DFT results

formula	space group	case	functional	remark	result	experiment
Li<sub>2</sub>TaVO<sub>6</sub>	No. 146	-	PET-OMat-S (machine-learned potential)	-	volume 10.3 Å³ per atom	-
ordered Cd<sub>0.5</sub>Zn<sub>0.5</sub>SiO<sub>3</sub>	No. 146	+1% strain applied along the [1-100] axis	GGA-PBE	-	calculated smallest direct gap 3.188 eV	-
SrGaAl<sub>2</sub>As	No. 156	-	AM05	-	density of states within about 0.2 eV of the Fermi level 0.254 states/eV per atom	-
ThAu	No. 63	biaxially strained by +3% in the (001) plane	SevenNet-l3i5 (machine-learned potential)	-	volume 26.9 Å³ per atom	-
Li<sub>7</sub>SbO<sub>6</sub>	No. 146	-	GGA-PBEsol	doubtful	hole mass (harmonic mean over directions) 4.791 m_e	-
ordered Mg<sub>0.25</sub>Cd<sub>0.25</sub>Zn<sub>0.5</sub>O	No. 156	uniaxial ε_[11-20] = +2.25%, ε<sub>⊥</sub> = 0	GGA-PBEsol	-	hole mass (harmonic mean over directions) 0.458 m_e; energy relative to the unstrained cell 3.175 meV/atom; uniaxial stress, positive in tension 3.623 GPa	-
HfTaC<sub>2</sub>	No. 166	-	GGA-PBE	-	density of states within about 0.2 eV of the Fermi level 0.284 states/eV per atom; mean Fermi velocity 7.437 10⁵ m/s	-
H2TaNbO6	C2/c	-	PW91	doubtful: it includes the strain energy of another functional's geometry	formation energy -2.28 eV per atom	-
hcp Al	-	biaxially strained by +1% in the (0001) plane	EAM (force field)	without LO-TO splitting	highest zone-center phonon frequency 298 cm⁻¹	-
TaNbTe4	-	sheet	RPBE	-	work function 4.92 eV	-
MnFe2CoNi8	Pmm2	+1.2% uniaxial strain along [010]	RPBE	-	net magnetic moment 1.32 μB per atom	-
LiAg<sub>3</sub>	No. 139	biaxially strained by +0.5% in the (001) plane	GGA-PBE	-	volume 17.2 Å³ per atom	-
NaSbSe<sub>2</sub>	No. 166	-	WC	-	elastic constant C33 50.28 GPa; elastic constant C44 23.74 GPa; Poisson's ratio (Hill average) 0.253; longitudinal speed of sound in a polycrystal 3.772 km/s; transverse speed of sound in a polycrystal 2.168 km/s; elastic Debye temperature 242.5 K	-
monoclinic AlNbO<sub>4</sub>	-	-	GGA-PBE	doubtful	hole mass (harmonic mean over directions) 3.060 m_e	-
B20 RhSn	-	-1% strain applied along the [110] axis	GGA-PBEsol	doubtful	density of states within about 0.2 eV of the Fermi level 0.246 states/eV per atom	-
In<sub>2</sub>AlP<sub>2</sub>As	No. 119	-	r²SCAN	doubtful: it includes the strain energy of another functional's geometry	formation energy -0.47 eV per atom	-
ordered Mg<sub>0.25</sub>Cd<sub>0.25</sub>Zn<sub>0.5</sub>S	No. 156	biaxially strained by +0.5% in the (0001) plane	GGA-PBEsol	-	lowest optical phonon at the zone centre (negative if imaginary) 37.84 cm⁻¹; mean electronic relative permittivity 5.530; long-wavelength refractive index (mean over directions) 2.352	-
fcc ScH<sub>2</sub>	-	-	r²SCAN	-	volume 9.1 Å³ per atom	volume 9.12 Å³/atom (diffraction)
GaTe	No. 160	-	HSE06@PBE	-	calculated band gap 0.49 eV	GaTe (C2/m): band gap 1.66 eV (298 K)
NbFeB	No. 189	-	PET-OMat-S (machine-learned potential)	-	formation energy -0.54 eV per atom	-
PdCoO<sub>2</sub> delafossite	-	-3% strain applied along the [1-100] axis	GGA-PBE	-	volume 10.5 Å³ per atom	-
ordered Mg<sub>0.25</sub>Hg<sub>0.5</sub>Zn<sub>0.25</sub>O	No. 47	under 3 GPa	GGA-PBE	-	lattice constant a 3.311 Å; lattice constant b 4.614 Å; lattice constant c 6.602 Å; density 9.134 g/cm³; mean distance to the nearest neighbour 2.307 Å	-
Ta<sub>2</sub>FeNiS<sub>2</sub>	No. 6	-	GGA-PBE	-	volume 14.9 Å³ per atom	-
rutile GeO<sub>2</sub>	No. 136	-2.4% strain applied along the [001] axis	rigid-ion Morse (force field)	-	volume 9.3 Å³ per atom	unstrained GeO2 (P42/mnm): volume 9.26 Å³/atom (diffraction)
IrPtSi<sub>2</sub>	No. 11	biaxially strained by +1.5% in the (010) plane	GGA-PBEsol	-	volume 14.7 Å³ per atom	-
Fe<sub>2</sub>CoAu	No. 123	-	GGA-PBE	without LO-TO splitting	highest zone-center phonon frequency 238 cm⁻¹	-
cubic HfO<sub>2</sub>	-	-	MACE-MPA-0+D3(BJ) (machine-learned potential)	-	shear modulus (Hill average) 117.4 GPa; Young's modulus (Hill average) 306.1 GPa; energy relative to the P21/c structure 55.07 meV/atom; Poisson's ratio (Hill average) 0.303; longitudinal speed of sound in a polycrystal 6.185 km/s; transverse speed of sound in a polycrystal 3.287 km/s	HfO2 (P21/c): shear modulus 109.2 GPa (powder, sonic resonance at room temperature); HfO2 (monoclinic, P21/c): Young's modulus 246 GPa (ceramic, 298 K); HfO2 (phase not stated): Poisson's ratio 0.25 (bulk value)
NiAs-type MgS	No. 194	-	PET-OMAD-S (machine-learned potential)	-	energy relative to the P63mc structure -47.58 meV/atom	-
PdNiGe<sub>2</sub>	No. 31	-0.5% strain applied along the [001] axis	GGA-PBE	-	density of states within about 0.2 eV of the Fermi level 0.326 states/eV per atom; energy relative to the unstrained cell 0.103 meV/atom; uniaxial stress, positive in tension -0.492 GPa	-
TaWNi<sub>3</sub>Cu	No. 160	-	GGA-PBE	-	calculated band gap 0.00 eV	-
Ti<sub>2</sub>NbN<sub>3</sub>	No. 139	+2.4% equibiaxial strain in (001), other strain components zero	optB88-vdW	-	calculated band gap 0.00 eV	-
Mg2GeSiN4	P21	+0.5% biaxial strain in the (010) plane	GGA-PBEsol	-	calculated smallest direct gap 3.489 eV	-